Simulation summary

HSE06 gives the O2 interstitial in melt-quenched amorphous InGaZnO4 (quench rate: 3 K/ps) (at a site beside a void where it rests at charge 0 as a triplet O2 molecule, with O bonded to Zn at 2.25 Å, and O bonded to In at 2.52 Å) (remark: a learned potential made the glass; not checked against measurements, and a related check on crystals missed; one site in one model) a correlation energy U including structural relaxation of 0.53 eV. r²SCAN gives O at an interstitial site in amorphous In-Zn oxide (In:Zn = 1:1 at. ratio) (at a site where it rests at charge 0 as a peroxide ion, with O bonded to Zn at 1.99 Å, Zn at 2.16 Å, In at 2.21 Å, and O bonded to Zn at 2.12 Å, Zn at 2.19 Å, In at 2.30 Å) (remark: a learned potential made the glass; not checked against measurements, and a related check on crystals missed; a single hole may be bound too weakly; one site in one model) a correlation energy U including structural relaxation of -0.18 eV. r2SCAN+rVV10 predicts that the ligand transfer F* + AlCl(CH3)2 → Cl* + AlF(CH3)2, which hands Cl to a top Al atom (originally bonded to 2 O and 2 F) on a-Al2O3 with 7.2 F/nm² (surface unit cell of 1.11 nm²) (remark: one patch of a glass that a learned potential made; the surface is metastable, as it has a lower form) has a net Bader charge on the reacting F atom at the saddle point of -0.93 e and a net Bader charge on the reacting Cl atom at the saddle point of -0.82 e. ωB97M-V/SMD//B3LYP-D4 predicts that the cleavage of the Si–O bond by HF in water for the Si(OH)3-OSiH3 cluster model of SiO2 (associative pathway, 6 additional explicit waters, etchant concentration 1 mol/L) (remark: this method missed its lab check) has an electronic energy of the reactant complex relative to the isolated reactants of -58.1 kJ mol⁻¹, an electronic energy of the first saddle point (Si–F bond formation) measured from the separated reactants of -28.2 kJ mol⁻¹, a first-intermediate (adduct) electronic energy relative to the free reactants of -47.2 kJ mol⁻¹, a ΔE(TS2, H transfer) relative to separated reactants of -38.0 kJ mol⁻¹, an INT2 (adduct) electronic energy relative to infinitely separated reactants of -42.7 kJ mol⁻¹ and a ΔE(TS3, Si–O cleavage) relative to isolated reactants of -39.6 kJ mol⁻¹. rev-vdW-DF2//r2SCAN+rVV10 gives the etch reaction AlF3(s) + HNMe2(g) → AlF2(NMe2)(g) + HF(g) of AlF3(s) [R-3c] (remark: only r2SCAN+rVV10 has a lab check's verdict) an overall reaction energy per atom removed of 3.67 eV. r2SCAN+rVV10//rev-vdW-DF2 gives the loss of one O atom from adsorbed COOH to the Ni(111) surface, leaving COH* and O* (remark: the same calculation in rev-vdW-DF2 missed its lab check) an intrinsic activation energy of the surface step, from the adsorbed reactant of 1.13 eV. r²SCAN gives Cu_i in low quartz (silicon dioxide) (total spin moment of 1 μB in the +2 charge state and 0 μB in the +1 charge state, with a metastable structure in the +1 charge state) (remark: from an extrapolated curve; such barriers missed their lab check, and real ones can be far lower) a classical h⁺ capture barrier (CCD curve crossing, q_initial = +1) of 0.06 eV and a Marcus hole-capture barrier, q = +1 of 0.06 eV. ωB97X-D3(BJ) predicts that the homogeneous gas reaction in which IrF6 and AlH(CH3)2 swap ligands to yield IrHF5 and Al(CH3)2F has a Δ_rS(298 K, 1 bar) of 35.7 J/(mol K) and a ZPE correction to ΔH_rxn of 2.7 kJ mol⁻¹. ωB97M-V//ωB97X-D3(BJ) predicts that dissociative electron ionisation of an isolated Ni(CO)3 molecule into Ni(CO)2⁺, neutral CO and 2 outgoing electrons (remark: not checked against measurements; unsure, as CCSD(T) disagrees; the double hybrid and the other functionals disagree) has a thermochemical reaction threshold ΔE(0 K) of 8.50 eV. transition-state theory on rev-vdW-DF2//r2SCAN+rVV10 predicts that the reaction H(g) + CH3* → CH4(g) (abstraction by a radical) at a surface Si atom on otherwise H-covered (0001) surface of 4H-SiC (with an H-terminated Si neighbour, 0.98 nm² supercell) (remark: r2SCAN+rVV10 missed its lab check on barriers) has a base-10 logarithm of the per-site rate (s⁻¹, per free site) of barrier crossing from the gas at 1 Torr and 1100 °C of 3.3, a base-10 logarithm of the per-site rate (s⁻¹, per free site) of barrier crossing from the gas at 1 Torr and 1350 °C of 3.7 and a base-10 logarithm of the per-site rate (s⁻¹, per free site) of barrier crossing from the gas at 1 Torr and 1600 °C of 4.0. transition-state theory on HSE06-D3(BJ)//r2SCAN+rVV10 gives the reaction Mo(CO)6 → Mo(CO)5* + CO at a full inhibitor layer of butanal (bound by butanal → C4H8O*; 0.9 per nm²) on a-Si3N4 with 4.3 NH2/nm² and 4.3 NH/nm² (1.16 nm² supercell, gas pressure 10 Pa) (remark: not checked against measurements; its edge-sharing tetrahedra may be unusually reactive; one patch of a glass that a learned potential made; the slab has a lower form; with estimated vibrations) an Arrhenius activation energy for reaction from the adsorbed state (250 °C) of 1.20 eV, a common logarithm of the forward reaction rate coefficient (per second, from the adsorbed state) at 250 °C of 0.7, a log10 of the rate constant of the reverse reaction in s⁻¹ at 250 °C of 5.4 and a log10 of the reactive sticking probability at 250 °C of -10.2. r2SCAN-D4//ωB97X-D3(BJ) predicts that the gas-phase dissociative ionization e⁻ + SiCl2(thf) → SiCl(thf)⁺ + Cl + 2 e⁻ (thf: tetrahydrofuran) (remark: not checked against measurements) has a thermochemical reaction threshold ΔE(0 K) of 10.11 eV. TASK on r2SCAN+rVV10 geometries gives hexagonal 2H-WSe2 (P63/mmc) with W sites 3.12% occupied by V (5.0×10²⁰ dopants/cm³) (bulk layered host at its undoped r2SCAN+rVV10 lattice constants, regularly spaced neutral dopants, without spin-orbit effects) (remark: the same calculation in HSE06 missed its lab check) an optical m* (undoped host, RBA, same hole density p) of 0.836 m₀ and an unscreened plasma frequency ħω_p (rigid-band model of the undoped host, same hole density) of 0.912 eV. When Y3Ni4B4C3 (I4/mmm) is measured, a = 3.558, c = 25.639 Å (diffraction). r²SCAN predicts that tetragonal Y3Ni4B4C3 [#139] has a cell length a of 3.552 angstrom and a lattice constant c of 25.441 angstrom. PBEsol predicts that Al on Y's site paired with one Y vacancy in Al2Y [Fd-3m] (remark: the same calculation in r2SCAN missed its lab check on diffusion in compounds) has a diffusion barrier of 1.36 eV and a Q (formation plus migration), stoichiometric crystal at 300 °C of 5.07 eV. HSE06 gives Zn_Ga in beta-gallium(III) oxide (4i lattice site, nearest-neighbour shell of 4 O atoms, mean separation 1.85 Å) (remark: a lower state may be missing; not checked against measurements) a PL FWHM (300 K, electron capture, initial charge 0) of 0.68 eV. r2SCAN+rVV10 predicts that the reaction Si-Si + NH3 → Si-NH2 + H-Si of one molecule with one Si-Si bond in hydrogenated amorphous silicon carbide (SiC:H) with 42% H (modelled as Si40C44H60) (at one 2.33 Å bond picked as typical, with the attacked Si bonded to 1 H, 1 C and 2 Si, and the leaving Si to 3 C and 1 Si at angles of 99°, 103° and 114° to the bond) (remark: barely checked against measurements; the glass is a bond-switching model; other bonds change too; probably about 0.2 eV too low, to judge by coupled cluster on molecules) has a reaction barrier measured from the molecule's most stable state beside the bond of 1.70 eV. r2SCAN with semicore states gives an In atom (bonded to 6 O at 2.13 to 2.26 Å) in amorphous 3:1:1 indium-gallium-zinc oxide (melt-quench model no. 3, without defects) (remark: such values missed their lab check, which had only other elements; a learned potential made the glass) a QCC C_Q for In-115 of -192 MHz. transition-state theory on HSE06-D3(BJ)//r2SCAN+rVV10 predicts that the reaction O-H* + Ru(tmm)(CO)3 → O-Ru(CO)3(tmm·H)* (Ru(tmm)(CO)3 = tricarbonyl(trimethylenemethane)ruthenium) at a full inhibitor layer of 3-hexyne (bound by hexyne + H* → C6H11*; 2.7 per nm²) on amorphous TiO2 surface bearing 4.1 OH groups per nm² (1.46 nm² supercell, gas pressure 10 Pa) (remark: not checked against measurements; one patch of a glass that a learned potential made; the product can fall back, so it assumes a further step that takes 1 s; with estimated vibrations) has a log10(r_net / s⁻¹) per site at 150 °C, competing reactions neglected of -23.2, a log10(r_net / s⁻¹) per site at 250 °C, competing reactions neglected of -21.4 and a log10(r_net / s⁻¹) per site at 350 °C, competing reactions neglected of -20.2. PBE0-D3(BJ)//ωB97X-D3(BJ) predicts that the gas-phase dissociative ionization e⁻ + SnH3(NMe2) → SnH2(NMe2) + H⁺ + 2 e⁻ (remark: not checked against measurements) has a thermochemical reaction threshold ΔE(0 K) of 16.47 eV. PBEsol ΔSCF on r2SCAN+rVV10 geometries gives a surface Hf atom (bonded to 6 O, and to F of the adsorbate; 1.5 Å below the adsorbate-free surface's top heavy atom; one of 2 alike) beside reacted XeF2 (split into Xe (on Hf) and 2 × F (on Hf)) on (-111)-oriented monoclinic HfO2 after surface hydroxylation (2.3 × 10¹⁴ terminal and 2.3 × 10¹⁴ bridging OH groups/cm²) (θ = 0.76 nm⁻²) (remark: its lab check passed, but had no case like this; its calibration, in a metal, may not carry over; other products may be lower; less sure for a transition metal in a compound) a Hf 4f7/2 core ionization energy (relative to the vacuum level of the surface with no adsorbate, calibrated using one experimental peak) of 21.00 eV. PBEsol predicts that polar orthorhombic (Pca21) Hf0.5Zr0.5O2 with Ca on 3.12% of the cation sites and compensating vacancies on 1.56% of the O sites ((111) film at +2% biaxial strain, one quasi-random Zr16Hf15CaO63 cell, uniform polarization reversal with the polar and spacer layers swapping roles) (remark: not checked against measurements) has an energy of the switched state referenced to the as-built state, dopants staying on the same sites of 10.6 meV per formula unit and a ½ΔP on switching, c-axis component of 45.6 μC cm⁻². ωB97M-V//ωB97X-D3(BJ) predicts that the gas-phase reaction HfCp2Cl2 + SiH3OSiOSiH3 → Hf(SiCl(OSiH3)2)Cp2Cl (second reactant: a molecular model of a twofold Si, which is a silylene; surface modeled: silica) has an Eckart tunneling coefficient of the highest-lying transition state at 100 °C of 1, an Eckart tunneling coefficient of the highest-lying transition state at 200 °C of 1, an Eckart tunneling coefficient of the highest-lying transition state at 300 °C of 1 and an Eckart tunneling coefficient of the highest-lying transition state at 400 °C of 1. rev-vdW-DF2//r2SCAN+rVV10 predicts that the reaction Hf(NMe2)4 → Hf(NMe2)3* + NMe2* (Hf(NMe2)4 = tetrakis(dimethylamido)hafnium) at a full inhibitor layer of diethyl sulfide (bound by Et2S → C2H5S* + C2H5*; 2.5 per nm²), less one molecule per cell, on bare Ru(0001) surface (1.57 nm² surface unit cell) (remark: not checked against measurements; the inhibitors move aside, over an unknown barrier) has a ΔE_rxn (separated reactants → adsorbed products) of -0.64 eV. ωB97M-V//ωB97X-D3(BJ) gives the gas-phase ion-pair formation e⁻ + NbH3 → NbH2⁺ (rearranged) + H⁻ + e⁻ (remark: not checked against measurements; a structure keeps a stray imaginary mode) a thermochemical reaction threshold ΔE(0 K) of 9.04 eV. rev-vdW-DF2//r2SCAN+rVV10 gives the etch step *Ga + *OH + HCl(g) → *Ga-Cl + H2O(g) (HCl turning OH into H2O) on GaN(10-10), with one OH on each top Ga and one H on each top N (0.99 nm² cell) (remark: not checked against measurements; a higher saddle may lie on the way; the saddle covers only a later part of the step) an activation energy E_a referenced to the path's starting point of 0.23 eV, a transition-state energy relative to the separated reactants of -0.59 eV and an effective activation energy E_a,eff (largest rise from any state to any subsequent state, desorption included) of 0.54 eV. r2SCAN+rVV10 predicts that the perovskite compound SrTiO3 ((001) layer strained to match the SrVO3 lattice in plane, I4cm symmetry, referred to pseudocubic axes a ≤ b) (remark: this method missed its lab check; the cell is polar, so this may be a frozen ferroelectric's response; r2SCAN+rVV10 missed a lab check of how strain shifts anatase's soft mode; omits the quantum motion that keeps real SrTiO3 non-polar) has a polar soft-mode frequency ω_SM along a of 151 cm-1, a frequency of the b-polarised soft phonon of 151 cm-1, a c-axis soft-mode frequency of 138 cm-1, a soft-mode dielectric strength normalised to the sum over all polar phonons (E ∥ a) of 0.35, a soft-mode fraction of the ionic dielectric constant along b of 0.35 and a relative weight of the soft mode in the phonon part of the permittivity (E ∥ c) of 0.28. HSE06 gives Mo_In in c-indium(III) oxide (6-fold O-coordinated In site, mean distance 2.19 Å, total magnetic moment 0 μB for q = +3 and 1 μB for q = +2) (remark: the host also self-traps holes; such barriers missed their lab check, and real ones can be far lower) a classical h⁺ capture barrier (CCD curve crossing, q_initial = +2) of 0.17 eV and a Marcus hole-capture barrier, q = +2 of 0.14 eV. r2SCAN+rVV10 predicts that a shorted capacitor of polar (Pca21) Hf0.5Zr0.5O2 (001) between Si-ended CoSi2(001) electrodes (8 cation planes thick, ordered alloy, fluorite-type CoSi2 strained to fit the film, abrupt single-domain model, polarization counted from cubic fluorite, with 1 O removed for each outermost cation at its top interface, at the bottom electrode) (remark: this method missed its lab check; the electrode is strained by up to 5.1%; includes any change in the interface's bonding) has an electron barrier change ΔΦ_n upon polarization switching (away from the electrode minus toward it) of -0.22 eV, an electron barrier change ΔΦ_n upon switching, scaled to the thick-film limit (polarization away from the electrode minus toward it) of -0.24 eV and an effective screening length of -0.020 angstrom. HISS + one-dimensional multiphonon theory with HSE06 coupling predicts that Pt_Si-Ga_Si in silicon (Si) (net magnetization 1 μB (q = 0), 0 μB (q = -1)) (remark: the spin is unsure; from an extrapolated curve; such values missed their lab check badly, and real capture can be far faster) has an electron capture cross-section σ_n at 300 K via direct multiphonon emission, defect charge q = 0 before capture of 2.1e-17 cm². optB88-vdW//rev-vdW-DF2 gives the SiHBr2/TiSi2(021) adsorption system (C49 phase, Si outermost layer, axes ordered a < c < b) (remark: the same calculation in rev-vdW-DF2 missed its lab check) a formation energy (gas-phase references: HBr, SiH4, H2) of -2.59 eV. r2SCAN+rVV10 predicts that monoclinic (P21/c) HfO2 with Si on 6.25% of the cation sites (stress-free, one quasi-random Hf30Si2O64 cell) (remark: not checked against measurements) has a Hill-averaged bulk modulus of 209 GPa and a shear modulus (Voigt–Reuss–Hill average) of 96 GPa.